Simulation summary

| Crystal | Symmetry | Case | Theory | Theoretical minimum direct energy gap [eV] | expt. |
|---|---|---|---|---|---|
| Sr2AuBi | Fm-3m | on the lattice of Sr2AuSb | r2SCAN0 | 1.480 | - |
| Ga4BP5 | R3m | - | LDA | 0.764 | - |
| SiF4 | I-43m | at 6 GPa | rVV10 | 8.319 | - |
| moissanite-6H (SiC) | - | +1.6% biaxial strain in the (0001) plane | HSE | 4.141 | unstrained SiC (3C, F-43m): smallest direct gap 5.8 eV (X5v-X1c critical point transition, assigned with band calculation, reflectivity) |
| Bi2ScAlO6 | R3 | +1.5% biaxial strain in the (0001) plane | N12-SX | 4.374 | - |
| Mg2Zn3S4Se | R3m | - | r2SCAN0 | 3.999 | - |
| wurtzite MgTe | - | +1.5% biaxial strain in the (0001) plane | WC | 2.220 | unstrained MgTe (β, wurtzite, P63mc): band gap 3.49 eV (direct) |
| KBC | P6_3/mmc | - | HSEsol | 1.565 | - |
| cubic double perovskite Sr2AlNbO6 | - | - | DD-PBE0 | 5.043 | - |
| Ba2Ga2TaNbO10 | P-1 | +2.4% biaxial strain in the (001) plane | HSE | 4.706 | - |
| CaAl2O4 | P2_1/m | +1.2% uniaxial strain along [100] | B1WC | 6.640 | - |
| CaO3 | Aea2 | +1.5% biaxial strain in the (001) plane | PBE0 | 5.340 | - |
| WMo2Se2Te4 | P-6m2 | -4.5% biaxial strain in the (0001) plane | HSE | 1.395 | - |
| Li2PtO3 | C2/m | +1.5% uniaxial strain along [100] | B3LYP | 4.107 | unstrained Li2PtO3 (C2/m): band gap 2.3 eV (UV-visible reflectance) |
| SrCa3Ge2O8 | Pm | - | LDA | 2.729 | - |
| TiRuTe | F-43m | on the lattice of TiFeTe | r²SCAN | 2.046 | - |
| HgCd2STe2 | C2 | - | r2SCAN0 | 1.953 | - |
| Mg2HfO4 | C2/m | - | r2SCAN+D3(BJ) | 4.422 | - |
| RbYSeTe | R3m | - | DD-RSH-CAM | 3.389 | - |
| ZrSn3S7Se | R3m | - | HSE | 1.541 | - |
| LiSn2I5 | C2 | +2% uniaxial strain along [100], other dimensions held | HSE12s+SOC | 1.805 | - |
| Al3NPAs | Imm2 | at 10 GPa | SCAN | 0.990 | - |
| Hf3ZrO8 | C2/m | - | mBJ | 4.995 | - |
| CsLiGeF6 | P312 | - | B3LYP+SOC | 8.670 | - |